DFT results

When unstrained CdO (Fm-3m) is measured, the volume is 12.94 Å³/atom (diffraction).
Task: estimate the DFT-PBEsol result for rock-salt cadmium oxide (+0.8% biaxial strain parallel to (001)).
Answer: atomic volume 13.0 Å^3/atom

Task: estimate the PET-MAD-S 1.6 (machine-learned potential) result for Pt2ZnSi2 [P-3m1] (at p = 8 GPa).
Answer: atomic volume 14.8 Å^3/atom

Task: estimate the DFT-PBEsol result for RuFeP2 [P21/m].
Answer: atomic volume 12.1 Å^3/atom

Q: What does DFT (LDA) give for SrSbO3 [C2/m]?
A: The atomic volume is 14.2 Å^3/atom.

Task: estimate the MACE-MPA-0 (machine-learned potential) result for Cd2GeTe4 [I-42m].
Answer: atomic volume 36.7 Å^3/atom

Q: What does SevenNet-l3i5 (machine-learned potential) give for Mn2CoGe [F-43m] (at p = 16 GPa)?
A: The atomic volume is 10.9 Å^3/atom.

Q: What does DFT-PBEsol give for Y5CoHg4 [P4/mmm] (at 0.5 GPa)?
A: The atomic volume is 23.1 Å^3/atom.

Task: estimate the DFT (r2SCAN) result for Sc2TiN3 [P-3m1].
Answer: atomic volume 10.7 Å^3/atom